vdW-DF predicts that cubic BaF2 (-2.4% uniaxial strain parallel to [001]) has a computed smallest direct gap of 6.617 eV. Experimentally, unstrained BaF2 (Fm-3m) has a smallest direct gap of 11.0 eV (far-UV reflectance).

r2SCAN+D3(BJ) gives β-H2CdO2 (+1% (0001) biaxial strain) a computed smallest direct gap of 2.560 eV.

PBEsol+D3 predicts that B3PAsSb [Imm2] has a computed smallest direct gap of 0.510 eV.

r2SCAN meta-GGA gives zinc-blende SiGe (-0.5% (001) biaxial strain) a computed smallest direct gap of 2.176 eV.

HSE06+D3(BJ) predicts that Au2S [Pn-3m] (external pressure of 2 GPa) has a computed smallest direct gap of 2.816 eV.

B3LYP predicts that zinc-blende AlAs [F-43m] (+2% biaxial strain in the (111) plane, other dimensions held) has a computed smallest direct gap of 2.953 eV. Experiment gives unstrained AlAs (zincblende, F-43m) a smallest direct gap of 3.02 eV (300 K).

PBE+D3(BJ) predicts that MgO [Fm-3m] (+2% biaxial strain in the (111) plane) has a computed smallest direct gap of 4.334 eV. Experimentally, unstrained MgO (Fm-3m) has a band gap of 7.7 eV (approximate).

GW (G0W0@PBE) predicts that Li2CN2 [I4/mmm] has a computed smallest direct gap of 5.910 eV.

revPBE+D3(BJ) predicts that In2AlAs3 [I-4m2] has a computed smallest direct gap of 0.389 eV.

B3LYP gives Zn2MgO3 [I-4m2] (+4.5% uniaxial strain parallel to [001]) a computed smallest direct gap of 3.513 eV. Experimentally, Zn2MgO3 (alloy, P63mc) has a band gap of 3.99 eV (film, optical transmission).

HSE06 hybrid DFT gives GeSi7 [P3m1] a computed smallest direct gap of 1.539 eV.

DFT (PBEsol) predicts that antiperovskite K3IO has a computed smallest direct gap of 1.084 eV.

PBE0@PBE gives SnSi7 [I-42m] a computed smallest direct gap of 1.760 eV.

vdW-DF-C09 gives LiKTe [P4/nmm] (external pressure of 4 GPa) a computed smallest direct gap of 3.185 eV.

PW91 predicts that Al2InScN4 [P4mm] (fixed ScGaAl2N4 cell) has a computed smallest direct gap of 0.642 eV.

HSE06@PBE predicts that zinc-blende ZnO (+2.4% axial strain along [110] at fixed cross-section) has a computed smallest direct gap of 2.378 eV. Experiment gives unstrained ZnO (zinc blende, F-43m) a band gap of 3.27 eV.

r2SCAN meta-GGA predicts that LiPF6 [R-3] has a computed smallest direct gap of 8.945 eV.

HSE06@PBE gives layered RhLiO2 (-1% (0001) biaxial strain) a computed smallest direct gap of 3.287 eV.

PBE0@PBE gives AlB3N4 [P-4m2] (-2.25% (100) biaxial strain) a computed smallest direct gap of 5.208 eV.

DFT (PBEsol) gives tetragonal SiS2 (-3% (001) biaxial strain) a computed smallest direct gap of 2.837 eV.

HSEsol gives TiSi2C3 [I-4m2] (+1% (001) biaxial strain) a computed smallest direct gap of 1.652 eV.

PBE0@PBE gives CaF2 [Fm-3m] a computed smallest direct gap of 10.60 eV. Measurements on it find a smallest direct gap of 11.7 eV (fluorite, single crystal, Γ15-Γ1 interband transition, above exciton peak, reflection spectra).

r2SCAN meta-GGA gives MgGeO3 [R-3c] a computed smallest direct gap of 3.249 eV. Measurements on MgGeO3 (Pbca) find an optical gap of 5.68 eV (polycrystal, 295 K, diffuse reflectance).

PBEsol0 predicts that half-Heusler SnNiTi [F-43m] has a computed smallest direct gap of 2.256 eV.